DFT results

Formula	Symmetry	Case	Functional	Remark	Result	lab value
TiSnBa2O6	Amm2, #38	-	rSCAN	doubtful	harmonic mean of the directional hole effective masses 1.110 m0	-
WSiC2	P3m1	-	PET-OMat-S (machine-learned potential)	-	formation energy from the elements 0.2 eV atom⁻¹	-
CdMg	P3m1, #156	-	CHGNet 0.3.0 (machine-learned potential)	-	cell volume per atom 22 Å^3/atom	CdMg (Pmma): volume 21.31 Å³/atom (diffraction)
Cu	Fm-3m	-	GGA-PBEsol	-	electronic DOS in a window of about ±0.2 eV centered on the Fermi energy 0.296 states/eV per atom; average Fermi velocity 10.99 10⁵ m/s; VRH shear modulus G 58.83 GPa; polycrystalline Young's modulus (Hill) 157.8 GPa; single-crystal elastic constant C11 205.6 GPa; single-crystal elastic constant C12 145.6 GPa	shear modulus 46.4 GPa (annealed), Young's modulus 129.8 GPa (isotropic), C11 168.3 GPa (fcc), C12 121.4 GPa (fcc)
Ti2N2O	I4/mmm, #139	-	SevenNet-l3i5 (machine-learned potential)	-	formation energy from the elements -2.0 eV atom⁻¹	-
ZrCoSb	F-43m	on the lattice of ZrCoBi	WC	-	calculated bandgap energy 1.0 eV	-
SnMgSiO5	Amm2, #38	+2.4% [001] uniaxial strain	GGA-PBE	-	cell volume per atom 12 Å^3/atom	-
monoclinic dilithium carbonate	-	ε_biax = -0.75% in the (100) plane	PBE+D4	-	calculated bandgap energy 5.0 eV	unstrained Li2CO3 (C2/c): optical gap 7.5 eV (roughly, between 7.1 and 7.6 eV by the onset's assumed shape, at 295 K, by reflection electron energy loss spectroscopy)
Al4TeSe2S	P3m1, #156	-	PBE+D3	-	electron effective mass 0.57 m0	-
BaSrZr2O6	P4/mmm	at 12 GPa	LDA	-	cell volume per atom 13 Å^3/atom	-
L10 FeNi	-	-0.5% [100] uniaxial strain	LDA	-	total magnetic moment per atom 1.6 μB per atom	unstrained FeNi (alloy, Fm-3m): saturation moment per atom 1.64 μB (magnetic induction)
TiVGe4	F222	-	rev-vdW-DF2	doubtful: it includes the strain energy of another functional's geometry	formation energy from the elements -0.3 eV atom⁻¹	-